Calculated properties

Formula, Symmetry, Functional, Shear modulus [GPa], Young's modulus [GPa], Poisson ratio, Density [g/cm³], Hydrostatic bulk modulus [GPa], Universal anisotropy index, expt.
CaNi5, P6/mmm, DFT-r2SCAN, 71.4, 183, 0.28, 6.90, 138, 0.12, density 6.5 g/cm³
VNb3, Fm-3m, DFT-r2SCAN, 40.2, 111, 0.38, 7.95, 157, 1.0, -
Al2AgCa, R-3m, DFT-r2SCAN, 44.3, 110, 0.24, 4.16, 69.9, 0.05, -
WBi6O12, R-3, DFT-r2SCAN, 28.0, 73.8, 0.32, 9.19, 65.1, 3.3, -
AgSe2O5, C2/c, r2SCAN+rVV10, 14.8, 37.6, 0.27, 4.82, 26.8, 0.79, -
Pt5CoFe2, Pbam, DFT-r2SCAN, 96.8, 255, 0.32, 16.8, 236, 0.55, -
CaTiO5P, C2/c, r2SCAN+U, 38.8, 105, 0.35, 3.51, 111, 9.5, -
CuLa3GeS7, P6_3, DFT-r2SCAN, 33.9, 86.4, 0.28, 4.69, 64.3, 0.10, -
Sn3Pd4Ca2As, P-4m2, DFT-r2SCAN, 9.9, 28.6, 0.44, 7.15, 84.0, 0.35, -
In2Cu3PdZr2, P-4m2, DFT-r2SCAN, 50.9, 136, 0.33, 8.81, 135, 1.7, -
spinel MnFe2O4, Fd-3m, r2SCAN+U, 64.8, 173, 0.33, 4.93, 172, 0.56, "density 5 g/cm³ (spinel, X-ray density), bulk modulus 185 GPa (spinel)"
half-Heusler RuVSb, -, DFT-r2SCAN, 54.0, 147, 0.36, 8.39, 176, 0.04, -
alpha-zinc orthovanadate, -, DFT-r2SCAN, 52.3, 138, 0.32, 4.91, 130, 0.34, "density 5000 kg/m³, bulk modulus 115 GPa (powder, high-pressure XRD to 15 GPa)"
Mo6Fe11C5, C2/m, DFT-r2SCAN, 93.8, 245, 0.31, 8.44, 210, 0.24, -
AgAuV2S4, P-3m1, DFT-r2SCAN, 40.6, 104, 0.28, 6.41, 66.5, 3.5, -
Mn2BaF6, P-31m, r2SCAN+U, 18.4, 50.1, 0.36, 3.99, 57.9, 1.6, -
Mn2HPO3F2, Pnma, r2SCAN+U, 33.1, 84.9, 0.28, 3.53, 62.6, 0.35, -
RuMgLa4, F-43m, DFT-r2SCAN, 15.3, 41.3, 0.35, 6.16, 44.6, 0.03, -
ZnRh3Sc2, P-3m1, DFT-r2SCAN, 67.2, 177, 0.32, 8.40, 161, 0.02, -
La2IrSi2, C2/m, DFT-r2SCAN, 33.1, 87.7, 0.32, 7.47, 80.3, 0.71, -
cubic potassium hexabromotellurate, Fm-3m, r2SCAN+rVV10, 8.3, 21.6, 0.29, 3.80, 17.4, 0.34, -
copper(II) thiocyanate, P-1, r2SCAN+rVV10, 11.3, 29.2, 0.29, 2.55, 16.4, 6.5, density 2.356 g/cm³
Ca2NiSn8, P4/mmm, DFT-r2SCAN, 20.0, 53.5, 0.34, 6.61, 55.8, 0.37, -
GaLa8Sb5, I-4, r2SCAN+rVV10, 27.6, 71.0, 0.29, 6.62, 56.1, 0.25, -